Simulation summary

Pb4ZnSeTe4 in #160 by PBEsol -> unit-cell edge length a 4.396 Å, cell length c 54.30 Å, mass density 8.133 g/cm^3, mean distance to the closest neighbouring atom 3.029 Å
Hf3GeO in #63 by optB88-vdW -> theoretical electronic band gap 0.0 eV
ordered LiAl0.5Ga0.5Se2 in #82 by HSE06+BSE -> reflectivity at 589 nm 19.01 %, 589 nm refractive index 2.546
H3GaNF3 in #39, +2.25% (010) biaxial strain by PBEsol -> atomic volume 9 Å^3/atom [expt.: unstrained H3GaNF3 (Aem2): volume = 9.14 Å³/atom (diffraction)]
Zr2PbP in #194, -1% (10-10) biaxial strain by vdW-DF3-opt2 (remark: doubtful: the average over energy may be far from the value at the Fermi level itself, and can even change the other way) -> electronic DOS in a window of about ±0.2 eV centered on the Fermi energy 0.744 states/eV per atom
RuRhCo6 in Pmm2, +2% biaxial strain in the (001) plane by WC -> magnetic moment 1.2 μB per atom
hexagonal GeSb4Te7 in P-3m1 by r²SCAN-L -> theoretical minimum direct band gap 0.390 eV
corundum-type indium(III) oxide, [1-100] axis strained by -4.5%, remaining dimensions unchanged by DSH -> theoretical minimum direct band gap 3.859 eV [expt.: unstrained In2O3 (Ia-3): band gap = 2.7 eV]
NbW5Mo2 in P4/mmm by PET-OMat-S (machine-learned potential) -> B_0 268 GPa
Ti3Co2Au3 in #189, +3.38% shear, axes [11-20] and [0001] by HSE06 -> electronic DOS in a window of about ±0.2 eV centered on the Fermi energy 0.450 states/eV per atom
ordered Mg0.5Zn0.5Na2SiSe4 in #38, 3 GPa by HSE06 -> atomic volume 25 Å^3/atom
Cd5HgS3Te3 in Cm by Stillinger-Weber (force field) (remark: without LO-TO splitting) -> highest-frequency Γ mode without LO–TO splitting 353 cm-1
MnGa2S2Se2 in P1 by MN15-L -> highest spin magnetic moment among all atomic sites 4.581 μB
AgAl2Se4 in #111, using the AgAl2Te4 cell parameters by PBEsol -> theoretical electronic band gap 0.0 eV
ordered Cd0.375Hg0.625O in #1 by r²SCAN+D3(BJ) -> unit-cell edge length a 6.107 Å, lattice constant b 6.145 Å, cell length c 6.764 Å, mass density 10.43 g/cm^3, mean distance to the closest neighbouring atom 2.121 Å, shortest bond length from Cd to its first coordination sphere 2.277 Å
In3Ga2AlP6 in #6, 1.5 GPa by PET-OMAD-S+D3(BJ) (machine-learned potential) -> atomic volume 22 Å^3/atom